Calculated properties

- orthorhombic manganese dioxide [#58], under biaxial strain of +0.5% in the (001) plane: LDA average DOS within approximately ±0.2 eV of the Fermi level 0.257 states/eV per atom, maximum spin magnetic moment on a single atom 2.574 μ_B [measured: unstrained MnO2 (P42/mnm): ordered moment 2.34 μB (for Mn)]
- tetragonal molybdenum dioxide, under biaxial strain of +1.5% in the (110) plane, other dimensions fixed: r²SCAN average DOS within approximately ±0.2 eV of the Fermi level 0.204 states/eV per atom, spin polarisation near the Fermi level 100 %, maximum spin magnetic moment on a single atom 1.423 μ_B, strain energy 10.51 meV per atom, mean in-plane stress σ∥ (positive = tensile) 9.475 GPa
- tetragonal Nb-Au-Co compound NbAu₂Co [#123]: HSE06 (remark: doubtful: the cell isn't fully relaxed) average DOS within approximately ±0.2 eV of the Fermi level 0.601 states/eV per atom, spin polarisation near the Fermi level 15.63 %, arithmetic mean of the Voigt and Reuss shear moduli 51.44 GPa, VRH Young's modulus 138.8 GPa, C11 190.0 GPa, C12 136.0 GPa
- tetragonal CoCuAs (cobalt copper arsenide) [#129]: HSE06 (remark: doubtful: the cells may be in different spin or electronic states, so their differences needn't come from the stated change) average DOS within approximately ±0.2 eV of the Fermi level 0.199 states/eV per atom
- AuSbO2 [P63/mmc]: optPBE-vdW average DOS within approximately ±0.2 eV of the Fermi level 0.066 states/eV per atom
- tetragonal Ta-Mn-Ga compound TaMn₂Ga [#123], under biaxial strain of +3.6% in the (001) plane: rMS-RPBEl average DOS within approximately ±0.2 eV of the Fermi level 0.557 states/eV per atom, average band velocity magnitude at EF 2.522 10⁵ m/s, spin polarisation near the Fermi level -93.81 %, maximum spin magnetic moment on a single atom 1.215 μ_B, strain energy 14.74 meV per atom, mean in-plane stress σ∥ (positive = tensile) 5.860 GPa
- YCuC [P42/mmc]: r2SCAN+rVV10 average DOS within approximately ±0.2 eV of the Fermi level 0.214 states/eV per atom
- orthorhombic Ba₃BiAs₄ (barium bismuth arsenide) [#71], [001] axis strained uniaxially by +0.75%: r2SCAN+SOC average DOS within approximately ±0.2 eV of the Fermi level 0.378 states/eV per atom
- rhombohedral MgLa₂CrO₆ (magnesium lanthanum chromium oxide) [#148], under biaxial strain of +0.8% in the (0001) plane: WC average DOS within approximately ±0.2 eV of the Fermi level 0.533 states/eV per atom, spin polarisation near the Fermi level 100 %, maximum spin magnetic moment on a single atom 1.739 μ_B
- Heusler Fe₂MnSi, under biaxial strain of +1% in the (001) plane: PBEsol average DOS within approximately ±0.2 eV of the Fermi level 0.941 states/eV per atom, average band velocity magnitude at EF 1.361 10⁵ m/s, spin polarisation near the Fermi level 97.43 %, maximum spin magnetic moment on a single atom 2.413 μ_B, E_MAE (easy axis > 0) 0.000 meV per atom, magnetocrystalline anisotropy energy per unit volume (positive values favor an easy axis) 0.002 MJ/m³
- rhombohedral FeZnPb₂O₆ (iron zinc lead oxide) [#146]: PBEsol average DOS within approximately ±0.2 eV of the Fermi level 0.234 states/eV per atom, spin polarisation near the Fermi level -52.23 %, maximum spin magnetic moment on a single atom 3.650 μ_B
- trigonal Ni-In compound Ni₂In₃ [#164], [0001] axis strained uniaxially by +1.2%: SCAN average DOS within approximately ±0.2 eV of the Fermi level 0.302 states/eV per atom
- tetragonal Pd-Cu-In compound Pd₂CuIn [#123]: HSE06 average DOS within approximately ±0.2 eV of the Fermi level 0.167 states/eV per atom, average band velocity magnitude at EF 6.916 10⁵ m/s
- rhombohedral BNbSe [#166]: rVV10 average DOS within approximately ±0.2 eV of the Fermi level 0.258 states/eV per atom
- AuCuIn2 [P-6m2]: HISS average DOS within approximately ±0.2 eV of the Fermi level 0.268 states/eV per atom
- hexagonal Sc-Au-Ga compound ScAuGa [#189]: PBEsol average DOS within approximately ±0.2 eV of the Fermi level 0.242 states/eV per atom, energy relative to the P6̄m2 phase -26.52 meV per atom
- trigonal K₂TiN₂ (potassium titanium nitride) [#164], under biaxial strain of -2.4% in the (0001) plane: HSE06 average DOS within approximately ±0.2 eV of the Fermi level 0.384 states/eV per atom, strain energy 13.71 meV per atom, mean in-plane stress σ∥ (positive = tensile) -5.042 GPa
- orthorhombic Sc-Zn-Al-Sn compound ScZnAlSn [#47]: OFR2 average DOS within approximately ±0.2 eV of the Fermi level 0.415 states/eV per atom, average band velocity magnitude at EF 6.309 10⁵ m/s
- Zr2PdAu3Al2 [P3m1]: r²SCAN average DOS within approximately ±0.2 eV of the Fermi level 0.489 states/eV per atom
- Nb3MoC4 [I4/mmm]: r2SCAN+SOC average DOS within approximately ±0.2 eV of the Fermi level 0.418 states/eV per atom
- monoclinic Pb₂ZnSnTe₄ (lead zinc tin telluride) [#10]: r²SCAN average DOS within approximately ±0.2 eV of the Fermi level 0.124 states/eV per atom
- orthorhombic Ti-Pd compound TiPd₃ [#59], under biaxial strain of -1.5% in the (001) plane: SOGGA (remark: doubtful: the average over energy may be far from the value at the Fermi level itself, and can even change the other way) average DOS within approximately ±0.2 eV of the Fermi level 0.466 states/eV per atom
- trigonal SrFe₂S₆ (strontium iron sulfide) [#162]: optB86b-vdW+SOC average DOS within approximately ±0.2 eV of the Fermi level 0.458 states/eV per atom
- tetragonal Ir-Al compound Ir₃Al [#140], at 5 GPa: LDA average DOS within approximately ±0.2 eV of the Fermi level 0.792 states/eV per atom